crystal & symmetry & case & theory & remark & calculated smallest direct gap [eV] & measured \\
\hline
Hg3STe2 & P3m1 & (11-20) surface, 8.9 Å film & HSE06+D3(BJ) & doubtful: the cells may differ in a second way, such as a distortion that only some of them made, so their differences needn't come from the stated change & 1.361 & - \\
Al$_2$NP & P3m1, No. 156 & (11-20) face, 7.0 Å film & HSEsol & - & 2.338 & - \\
Ga$_2$AlAs$_3$ & I-4m2, No. 119 & (1 0 0) face, 4.1 Å film & DFT (LDA) & - & 1.646 & - \\
ordered Hf$_{0.5}$Zr$_{0.5}$O$_2$ & Pmmn, No. 59 & (0 1 0) face, 7.1 Å film & LAK & - & 4.151 & - \\
theta-alumina & C2/m, No. 12 & - & HSE06@PBE & - & 6.676 & Al2O3 (sapphire, R-3c): band gap 9.0 eV \\
SnSSe & P2/m, No. 10 & - & PBE0 & - & 2.347 & - \\
rock-salt BaO & Fm-3m & (110) surface, 7.8 Å film & HSE06@PBE & - & 3.060 & bulk BaO (NaCl type, Fm-3m): smallest direct gap 3.98 eV (single crystal, 2 K, direct gap at X point) \\
cubic boron nitride & - & (1 1 0) face, 6.4 Å film & HSE03 & - & 3.727 & BN (hexagonal (h-BN), P63/mmc): smallest direct gap 6.4 eV (film, 300 K, photocurrent spectroscopy) \\
Si$_2$GeN$_4$ & P2$_1$/m, No. 11 & (0 1 0) face, 4.4 Å film & DFT (LDA) & - & 0.745 & - \\
γ-TaNO & - & (1 0 0) face, 18.7 Å film & DFT-PBE & - & 2.320 & bulk TaNO (C2/m): smallest direct gap 2.59 eV (powder, optical) \\
ullmannite-type PdSbTe & - & (0 0 1) face, 6.6 Å film & DFT (LDA) & doubtful: the gap is so narrow that the bands may be crossed or inverted & 0.105 & - \\
wurtzite gallium phosphide & P6$_3$mc, No. 186 & (11-20) face, 15.3 Å film & HSE06@PBE & - & 2.403 & GaP (P63mc): band gap 2.19 eV (nanostructure, film, 10 K, photoluminescence excitation) \\
rutile TiO2 & P42/mnm & (100) surface, 4.6 Å film & DFT-HSE06 & - & 4.847 & bulk TiO2 (rutile, P42/mnm): smallest direct gap 3.2 eV \\
beta-gallium selenide & - & free-standing 2D crystal, 2 layers & PBE0@PBE & - & 2.980 & bulk GaSe (P63/mmc): smallest direct gap 1.97 eV (powder, diffuse reflectance) \\
wurtzite aluminum phosphide & P6$_3$mc, No. 186 & (11-20) face, 13.5 Å film & HSE06@PBE & - & 2.640 & bulk AlP (F-43m): smallest direct gap 3.6 eV (298 K, at zone centre) \\
zirconium germanate (ZrGeO$_4$) & - & thin (001)-oriented layer, about 10 Å thick & DFT-r2SCAN & - & 4.544 & - \\
In4Ga2Se5S & Cm & - & HSE06@PBE & - & 1.132 & - \\
ordered Ge$_{0.5}$Si$_{0.5}$O$_2$ & Cmmm, No. 65 & - & HSE06@PBE & - & 5.181 & - \\
Na4H3F & P4/mmm & - & HSE06@PBE & - & 5.797 & - \\
rhombohedral cadmium metastannate & - & (11-20) face, 5.5 Å film & DFT-r2SCAN & - & 1.859 & bulk CdSnO3 (ilmenite, R-3): band gap 3.07 eV \\
3C-silicon carbide & - & (1 1 0) face, 9.2 Å film, hydrogen-capped & PBE0@PBE & - & 3.619 & bulk SiC (cubic, F-43m): smallest direct gap 6.0 eV (300 K) \\
silica (SiO$_2$) & I-4, No. 82 & (1 1 0) face, 12.5 Å film & PBE0@PBE & - & 6.348 & bulk SiO2 (P42/mnm): optical gap 8.75 eV (single crystal, 290 K, optical absorption threshold) \\
Zn$_3$SeTe$_2$ & P3m1, No. 156 & (11-20) face, 6.4 Å film & PBEsol+D3 & - & 1.982 & - \\
SrCaSi & Pnma & - & DFT-HSE06 & - & 0.871 & - \\